| Formula | Space group | Case | Method | Remark | Result | measured |
|---|---|---|---|---|---|---|
| K2ScBiTe4 | P2/m | Sn substituting for Bi, 1 in 4 | PBEsol | - | substitution energy E_sub 0.32 eV | - |
| La3SeO3 | R-3 | point defect V_Se×, 28-atom cell, from the pure elements | WC | doubtful: it includes the strain energy of another functional's geometry | formation energy E_f 4.87 eV | - |
| La4Ir3Ga | Pmm2 | Fe substituting for Ir (site 2 of 3), 1 in 12 | PBEsol | - | substitution energy E_sub 1.78 eV | - |
| Zr4PN2 | Cmcm | point defect B_i×, 28-atom cell, from the pure elements | r²SCAN+rVV10 | doubtful: it includes the strain energy of another functional's geometry | formation energy E_f 0.93 eV | - |
| HfPt2S3Se3 | P3m1 | point defect Bi_Se (site 2 of 3), 1 in 12 | r²SCAN+rVV10 | doubtful: the moment doesn't fit the electron count, so bands are partly filled on this k-mesh | total magnetization of the cell 0.778 Bohr magnetons; maximum spin magnetic moment on a single atom 0.235 Bohr magnetons | - |
| Hf4Bi2SbP | P-3m1 | point defect Ag_Sb, 1 in 4 | LDA | - | electronic density of states near the Fermi level (within about 0.4 eV) 0.449 states/eV per atom | - |
| Ta2SnO6 | C2/c | Pb substituting for Sn, 1 in 4 | WC | - | theoretical largest E_g near the Fermi energy 2.325 eV; theoretical E_LUMO − E_HOMO 2.325 eV | - |
| InSiTe3 | P-31m | ultrathin sheet, 1 layer | r²SCAN+D4 | - | theoretical E_g 1.14 eV | - |
| Au5Cu(010) slab | Amm2 | 4.3 Å film | HSE06 | doubtful: it includes the strain energy of another functional's geometry | specific surface energy 1.05 J/m^2 | - |
| NiAl | P213 | - | MACE-MPA-0 (machine-learned potential) | - | cell volume per atom 12.3 Å3/atom | NiAl (Pm-3m): volume = 11.96 Å³/atom (diffraction) |
| SrCeN2(10-10) slab | R-3m | 10.4 Å film | MACE-MPA-0+D3(BJ) (machine-learned potential) | - | specific surface energy 1.88 J/m^2 | - |
| beta-PbO2 | - | point defect Re_Pb, 1 in 8 | HSE06 | - | theoretical E_LUMO − E_HOMO 0.000 eV | - |
| Na4GaI5 | C2/m | (100) surface, 13.1 Å film | HSE06 | - | theoretical E_g 3.58 eV | - |
| Ti5WRu4(101) slab | P4/mmm | 9.0 Å film | HSE06 | doubtful: it includes the strain energy of another functional's geometry | specific surface energy 3.13 J/m^2 | - |
| NiAgIn4 | P4/mmm | neutral Ni-on-Ag antisite, 24-atom cell | PBEsol | - | electronic density of states near the Fermi level (within about 0.4 eV) 0.427 states/eV per atom | - |
| K4CdBi2(11-20) slab | R-3m | 6.1 Å film | N12-SX | - | theoretical lowest direct bandgap 1.050 eV | - |
| CaRuRhC2 | I-4m2 | - | PBEsol | without LO-TO splitting | maximum zone-center phonon frequency (no LO-TO splitting) 570 cm^-1 | - |
| Ta4RhCo | P4/mcc | (101) surface, 5.8 Å film | HSE06 | - | theoretical E_g 0.00 eV | - |
| YBiO3 | C2/c | - | HSE06 | - | theoretical largest E_g near the Fermi energy 4.322 eV; theoretical E_LUMO − E_HOMO 4.322 eV | YBiO3 (defective fluorite-type cubic, Fm-3m): smallest direct gap = 3.6 eV (film, spectroscopic ellipsometry and optical transmission) |
| B2 PdIn | - | - | MS0 | - | electronic density of states near the Fermi level (within about 0.4 eV) 0.325 states/eV per atom | - |
| Cs2RuCl6(110) slab | Fm-3m | 7.2 Å film | r2SCAN | - | average distance from each atom to its closest neighbor 2.603 angstrom; distance between the top and bottom atomic planes of the slab 6.805 angstrom; minimum nearest-neighbour distance 2.311 angstrom | - |
| ZrZn3(0001) slab | P63/mmc | 10.8 Å film | WC | doubtful: it includes the strain energy of another functional's geometry | specific surface energy 1.62 J/m^2 | - |
| YSc4AlN6 | Cm | point defect V_Sc× (site 4 of 4), 24-atom cell, from the pure elements | SevenNet-0 (machine-learned potential) | - | formation energy E_f 8.83 eV | - |
| AuO(001) slab | C2/c | 7.7 Å film | HSE06 | - | theoretical E_g 0.00 eV | - |